First-principles data

DFT (PBE) predicts that ordered Ba0.5Sr0.5Zr0.5Ti0.5O3 in No. 216 has an atomic volume of 13.8 Å³ per atom.

LAK gives ordered AlAs0.75P0.25 in No. 215 an atomic volume of 22.8 Å³ per atom.

DFT (r2SCAN) predicts that ordered Si0.5Ge0.5 in No. 15 has an atomic volume of 19.6 Å³ per atom.

DFT (PBE) predicts that NbMo in No. 65 has an atomic volume of 16.7 Å³ per atom.

SevenNet-0 (machine-learned potential) gives MgO in Fm-3m an atomic volume of 9.6 Å³ per atom. When it is measured, the volume is 9.35 Å³/atom (300 K, diffraction).

DFT (PBEsol) gives CsGeCl3 (cesium trichlorogermanate) in No. 160 an atomic volume of 29.8 Å³ per atom.

PET-OMat-S+D3(BJ) (machine-learned potential) predicts that AlIn3Ga2As6 in No. 1 has an atomic volume of 25.6 Å³ per atom.

DFT (PBEsol) gives Zn4TeS3 in P-43m an atomic volume of 21.1 Å³ per atom.

DFT (PBEsol) predicts that L12 Zr3Al has an atomic volume of 20.3 Å³ per atom. Measurements on it find a volume of 21.18 Å³/atom (diffraction).

PET-OMat-S (machine-learned potential) predicts that SrRu2As2 in I4/mmm has an atomic volume of 20.2 Å³ per atom.

DFT (PBEsol) predicts that GeSc2Te4 in No. 119 has an atomic volume of 27.9 Å³ per atom.

MACE-MPA-0 (machine-learned potential) gives Sr2ZrTiO6 in Fm-3m an atomic volume of 13.5 Å³ per atom.

DFT (PBEsol) gives CrB-type ScSi in Cmcm an atomic volume of 17.6 Å³ per atom.

DFT (PBE) gives zinc-blende CdTe in F-43m an atomic volume of 36.3 Å³ per atom. When CdTe (F-43m) is measured, the volume is 34.01 Å³/atom (diffraction).

PET-OMAD-S (machine-learned potential) gives Ga3As2P in No. 119 an atomic volume of 21.8 Å³ per atom.

SevenNet-0 (machine-learned potential) predicts that AgCuCl2 in No. 156 has an atomic volume of 23.0 Å³ per atom.

r2SCAN+D3(BJ) predicts that rock-salt NaF in Fm-3m has an atomic volume of 12.0 Å³ per atom. In experiments on it, the volume is 12.44 Å³/atom (303 K, diffraction).

DFT (PBEsol) gives Li8SO3 in No. 221 an atomic volume of 9.7 Å³ per atom.

DFT (PBEsol) gives YLuSc2O6 in No. 146 an atomic volume of 12.7 Å³ per atom.

DFT (PBEsol) gives TiVO4 in No. 65 an atomic volume of 10.0 Å³ per atom.

DFT-LDA gives ordered W0.25Mo0.75Te1.75S0.25 in No. 6 an atomic volume of 23.8 Å³ per atom.

DFT (PBEsol) predicts that La4Sn2Pb in I-42d has an atomic volume of 32.6 Å³ per atom.

DFT (PBEsol) predicts that Cs2TeSe4 in No. 12 has an atomic volume of 34.5 Å³ per atom.

r2SCAN+D3(BJ)-ATM predicts that SbI3ClF7 in No. 1 has an atomic volume of 24.3 Å³ per atom.

AM05 gives VMoH in No. 8 an atomic volume of 10.3 Å³ per atom.

PET-MAD-S 1.6 (machine-learned potential) gives Pt6GeGaSi in No. 174 an atomic volume of 15.1 Å³ per atom.

DFT (PBE) predicts that Pb7S6Se in No. 12 has an atomic volume of 27.5 Å³ per atom.

DFT (r2SCAN) predicts that Ir4Cd in No. 166 has an atomic volume of 15.1 Å³ per atom.

DFT (r2SCAN) predicts that Hf3AlC in No. 63 has an atomic volume of 17.2 Å³ per atom.

optB88-vdW gives anatase TiO2 in I41/amd an atomic volume of 11.6 Å³ per atom. In experiments on it, the volume is 11.37 Å³/atom (298 K, diffraction).

DFT (PBEsol) gives Ba2CaHf3O9 in Amm2 an atomic volume of 14.1 Å³ per atom.

DFT (PBE) predicts that CuAg3I4 in P-43m has an atomic volume of 34.4 Å³ per atom.